Pd<sub>2</sub>AgO<sub>3</sub> in P-3m1 by DFT-r2SCAN -> nearest neighbours (Pd–O) 2.01 Å, nearest neighbours (Ag–O) 2.47 Å
VNa<sub>3</sub>O<sub>3</sub>Se in R3c by DFT-r2SCAN -> quadrupole coupling size (V) 8.22 MHz, highest NQR line (V) 1.76 MHz, field gradient Vzz (O) -1.61 ×10²¹ V/m², field gradient's asymmetry (O) 0.96, quadrupole coupling size (O) 0.997 MHz, highest NQR line (O) 0.266 MHz
TcHg<sub>2</sub>O<sub>2</sub>F<sub>4</sub> in C2/m by r2SCAN+rVV10 -> electron mass (at 21° from [101]) 0.58 m_e, electron mass (at 11° from [10−1]) 3.4 m_e, electron mass (along b) 5.8 m_e
inverse perovskite PbYb<sub>3</sub>O by DFT-r2SCAN -> shear modulus 48.9 GPa, Young's modulus 118 GPa, Poisson ratio 0.20, density 11.2 g/cm³, hydrostatic bulk modulus 66.3 GPa, universal anisotropy index 0.01
PtZnSr<sub>2</sub>O<sub>6</sub> in I4/m by DFT-r2SCAN -> reflectance (450 nm) 15 %, reflectance (550 nm) 10 %, reflectance (633 nm) 13 %, reflectance (650 nm) 15 %
ordered Hg<sub>0.5</sub>Zn<sub>0.5</sub>Te in Pmc2<sub>1</sub> by r2SCAN+rVV10 -> gap slope with pressure 71.9 meV/GPa, calculated gap slope with log volume -3.38 eV, calculated least direct gap slope with log volume -3.38 eV, hydrostatic bulk modulus 47.1 GPa
Cr<sub>3</sub>GeC<sub>2</sub> in P6<sub>3</sub>/mmc by DFT-r2SCAN -> site moments (Ge) -0.11 μB, site moments (C) -0.07 μB
AlB2-type Ga<sub>2</sub>Dy by DFT-r2SCAN -> volume 20.6 Å³ per atom [observed: volume 20.70 Å³/atom (diffraction)]
BaWO<sub>6</sub>Se in P2<sub>1</sub>/c by DFT-HSE06 -> calculated least direct gap 5.17 eV, calculated band gap with spin-orbit coupling 4.97 eV, calculated least direct gap with spin-orbit coupling 5.11 eV
Rb$_2$K$_2$ZnSb$_2$ in R$\bar{3}$m by r2SCAN+rVV10 -> electron density of states mass 0.26 m_e, effective density of conduction states at 300 K 3.3e+18 per cm³, distance to the next conduction band 1.31 eV, hole mass 2.8 m_e, hole density of states mass 6.5 m_e, effective density of valence states at 300 K 4.1e+20 per cm³
Er2(C2O4)(HPO3)2·4H2O in P-1 by DFT-r2SCAN -> mean Bader charge (Er) 2.33 e, mean Bader charge (H) 0.39 e, mean Bader charge (C) 1.76 e, mean Bader charge (P) 3.67 e, mean Bader charge (O) -1.39 e
Cd3(AsO4)2 in P21/c by DFT-HSE06 -> calculated band gap 3.50 eV